formula	space group	system	theory	remark	result	lab value
HgCd2Se3	Cc, no. 9	-	PET-OMat-S (machine-learned potential)	-	frequency of the highest optical mode at Γ in the computed cell 175.3 cm⁻¹	-
InGaN2	P2/m, no. 10	-	PBEsol	doubtful: the gap is so narrow that the bands may be crossed or inverted	calculated minimum vertical band gap 0.500 eV	In0.5Ga0.5N (alloy, wurtzite, P63mc): band gap = 1.75 eV (film, 295 K, optical absorption)
Sn2GeSe3	P3m1, no. 156	-	PBEsol	-	lattice parameter a 4.108 Å; c lattice constant 10.14 Å; ρ 6.126 g/cc; mean nearest-neighbour distance 2.857 Å; shortest Ge–neighbor distance in the first coordination shell 2.772 Å; longest Ge bond length in the first coordination shell 2.874 Å	-
Ag2ZnGeTe4	I-4	-	PET-OMat-S (machine-learned potential)	-	cell volume per atom 32 A^3/atom	-
Ti4SiC2S	P-6m2	-	PBEsol	-	lowest zone-center optical phonon frequency (negative if imaginary) 139.1 cm⁻¹; phonon-limited basal-plane resistivity at 300 K 21.52 μΩ·cm; phonon-induced electrical resistivity in the c direction at 300 K 21.50 μΩ·cm; total EPC strength λ 0.256; electronic mean free path at T = 300 K 9.371 nm	-
Sc6As2PSe3	C2/m	-	HSE06	-	near-Fermi-level density of states (DOS, window half-width ≈ 0.4 eV) 0.324 states/eV per atom	-
F	Cmce, no. 64	external pressure of 3 GPa	r2SCAN+D3(BJ)	without LO-TO splitting	highest-frequency Γ mode without LO–TO splitting 1013 cm⁻¹	-
MnFe2Co3	P4/mmm, no. 123	-	HISS	-	elastic stiffness coefficient c13 75.00 GPa; elastic stiffness coefficient c33 246.6 GPa; elastic stiffness coefficient c44 155.1 GPa; maximum site-projected spin moment 3.868 μB; polycrystalline Poisson's ratio ν (Hill average) 0.153; polycrystalline longitudinal sound velocity 6.228 km s⁻¹	-
In2Si	C2/m, no. 12	-	PET-OMAD-S (machine-learned potential)	-	E_form 0.2 eV atom⁻¹	-
ZrS	P4/nmm	+0.8% biaxial strain in the (110) plane	rev-vdW-DF2	-	cell volume per atom 18 A^3/atom	unstrained ZrS (P4/nmm): volume = 19.88 Å³/atom (diffraction)
Pb3SSeTe	P3m1, no. 156	-	PBEsol	-	E_form -0.3 eV atom⁻¹	-
Hf3Te	Pm-3n, no. 223	-	PET-OMAD-S (machine-learned potential)	-	E_form -0.3 eV atom⁻¹	-
CdSn	Pm-3m	-	r2SCAN	-	cell volume per atom 25 A^3/atom	-
Ca3MgAg2	P4/mmm, no. 123	-	HSE06	-	cell volume per atom 28 A^3/atom	-
Rb2MgSnSe4	I-4	-	r2SCAN+D3(BJ)-ATM	-	average electronic part of the relative permittivity 4.407; n∞ (orientational average) 2.099; signed birefringence (nε − nω) -0.078	-
Ba2STe	R-3m, no. 166	-	PET-OMat-S+D3(BJ) (machine-learned potential)	-	cell volume per atom 37 A^3/atom	-